{"compound": "K₂BaIrO₄", "space_group": "#119", "system": "-1% biaxial strain parallel to (001)", "method": "HSE06", "largest spin moment on one atom [μB]": 1.731, "energy relative to the unstrained cell [meV/atom]": 2.371, "mean in-plane stress, positive in tension [GPa]": -1.943}
{"compound": "W2VTe4Se2", "space_group": "P3m1", "method": "MS-PBEl", "largest spin moment on one atom [μB]": 1.252}
{"compound": "CsErS₂", "space_group": "#166", "method": "PBEsol", "largest spin moment on one atom [μB]": 2.780}
{"compound": "W₂MnRu₃", "space_group": "#123", "method": "WC", "remark": "not the ground state; doubtful", "largest spin moment on one atom [μB]": 0.640}
{"compound": "NiCo2HfO6", "space_group": "R3", "method": "PBEsol+U", "remark": "doubtful: the run may have ended in a false, metastable or unconverged electronic or spin state", "largest spin moment on one atom [μB]": 2.471}
{"compound": "FeGe2F6", "space_group": "P-1", "method": "HSE06", "largest spin moment on one atom [μB]": 3.745}
{"compound": "VS₃", "space_group": "#2", "system": "shear strain of +1.5% between the [100] and [010] directions", "method": "HSE06+D3(BJ)", "largest spin moment on one atom [μB]": 1.179, "energy relative to the unstrained cell [meV/atom]": 0.452, "shear stress [GPa]": 0.567}
{"compound": "Fe₇Sn₇F₃₄", "space_group": "#12", "method": "PBEsol0", "remark": "not the ground state", "largest spin moment on one atom [μB]": 4.195}
{"compound": "K₂H₄CoSe₂O₁₀", "space_group": "#2", "system": "keeping the K₂H₄CoS₂O₁₀ lattice", "method": "HSE06", "largest spin moment on one atom [μB]": 2.716, "median energy of the optical transitions [eV]": 14.43}
{"compound": "C₅H₁₀N₂NiO₈", "space_group": "#2", "system": "2 GPa", "method": "r2SCAN+rVV10+SOC", "largest spin moment on one atom [μB]": 1.694, "largest orbital moment on one atom, in size [μB]": 0.079}
{"compound": "RbCuInF₆", "space_group": "#163", "method": "HSE06", "largest spin moment on one atom [μB]": 0.868}
{"compound": "MgMn3Te4", "space_group": "P-43m", "method": "HSE06", "remark": "not the ground state", "largest spin moment on one atom [μB]": 4.515}
{"compound": "Mn₂GeBr₆", "space_group": "#12", "method": "PBEsol+SOC", "largest spin moment on one atom [μB]": 4.403, "largest orbital moment on one atom, in size [μB]": 0.012}
{"compound": "GdMoO4", "space_group": "I41/amd", "method": "HISS", "largest spin moment on one atom [μB]": 6.885}
{"compound": "sodium uranate(V)", "space_group": "#221", "method": "r2SCANh", "largest spin moment on one atom [μB]": 0.869, "observed": "NaUO3 (Pnma): ordered moment 0.2 μB (for U, roughly, at a low temperature, by neutron diffraction, on a powder)"}
{"compound": "Sr2FeAsO6", "space_group": "I4/m", "system": "spins ferromagnetic", "method": "HLE17", "largest spin moment on one atom [μB]": 3.973, "median energy of the optical transitions [eV]": 4.107}
{"compound": "FeNiF6", "space_group": "R-3", "system": "at 4 GPa", "method": "HSE06", "remark": "doubtful: the run may have ended in a false, metastable or unconverged electronic or spin state", "largest spin moment on one atom [μB]": 4.175}
{"compound": "NiTa₂Cl₁₂", "space_group": "#2", "system": "ε_[100] = -3.6%, uniaxial", "method": "LDA+U", "largest spin moment on one atom [μB]": 1.613}
{"compound": "manganese thiogallate", "space_group": "#164", "method": "HISS", "remark": "not the ground state", "largest spin moment on one atom [μB]": 4.572}
{"compound": "CdCr₂VO₆", "space_group": "#146", "system": "ε_[11-20] = +2%, uniaxial", "method": "HSEsol", "largest spin moment on one atom [μB]": 2.613}
{"compound": "KNaMnH₆", "space_group": "#129", "method": "DSH", "largest spin moment on one atom [μB]": 3.716}
{"compound": "MgCoCl₃I", "space_group": "#1", "method": "PBEsol", "largest spin moment on one atom [μB]": 2.344}
{"compound": "CuMnO₂", "space_group": "#2", "system": "-1% biaxial strain parallel to (001)", "method": "LDA", "largest spin moment on one atom [μB]": 3.739, "observed": "unstrained CuMnO2 (triclinic low-temperature crednerite (C-1 setting), P-1): ordered moment 3.03 μB (for Mn, 4 K, neutron powder diffraction)"}
{"compound": "Cu₂CoI₄", "space_group": "#42", "system": "+2.25% biaxial strain parallel to (001)", "method": "r²SCAN", "largest spin moment on one atom [μB]": 2.400, "energy relative to the unstrained cell [meV/atom]": 2.598, "mean in-plane stress, positive in tension [GPa]": 0.613}
{"compound": "PdFeCl₄", "space_group": "#82", "system": "spin spiral, turn angle 90°", "method": "PBEsol", "largest spin moment on one atom [μB]": 3.426, "energy relative to the parallel start [meV per Fe atom]": 28.32}
{"compound": "MnS6F2", "space_group": "C2/m", "system": "-1.2% biaxial strain in the (010) plane", "method": "OFR2", "largest spin moment on one atom [μB]": 4.492}
{"compound": "Mg₂Cr₂O₇", "space_group": "#12", "system": "parallel (FM) spin order", "method": "LDA", "largest spin moment on one atom [μB]": 0.899}
{"compound": "lithium chromium oxide", "space_group": "#12", "system": "+0.75% biaxial strain parallel to (001)", "method": "PBEsol", "largest spin moment on one atom [μB]": 2.625, "energy relative to the unstrained cell [meV/atom]": 0.793, "mean in-plane stress, positive in tension [GPa]": 2.436, "observed": "unstrained LiCrO2 (R-3m): ordered moment 2.68 μB (for Cr, give or take 0.13)"}
{"compound": "CrSCl", "space_group": "P3m1", "method": "r2SCAN+rVV10", "largest spin moment on one atom [μB]": 3.086}
{"compound": "Cr₃Zn₃O₈", "space_group": "#166", "system": "parallel (FM) spin order", "method": "PBEsol", "largest spin moment on one atom [μB]": 2.552, "density of states within about 0.4 eV of the Fermi level [states/eV per atom]": 0.478, "spin polarisation near the Fermi level [%]": 100}
{"compound": "C₄H₁₂Br₄CuN₂", "space_group": "#15", "system": "3 GPa", "method": "HSE06+D3", "largest spin moment on one atom [μB]": 0.544}
{"compound": "FeAu₃C₆N₆", "space_group": "#162", "method": "HSE06", "remark": "doubtful: the run may have ended in a false, metastable or unconverged electronic or spin state", "largest spin moment on one atom [μB]": 0.257}